Calculated properties

crystal & space group & theory & result & experiment \\
\hline
SnZnBaS₄ & No. 43 & DFT-r2SCAN & average volume per atom 27.1 Å³ per atom & volume = 26.78 Å³/atom (diffraction) \\
Sc₅As₂Se₂ & No. 64 & DFT-r2SCAN & shear modulus G 43 GPa; elastic modulus (E) 109 GPa & - \\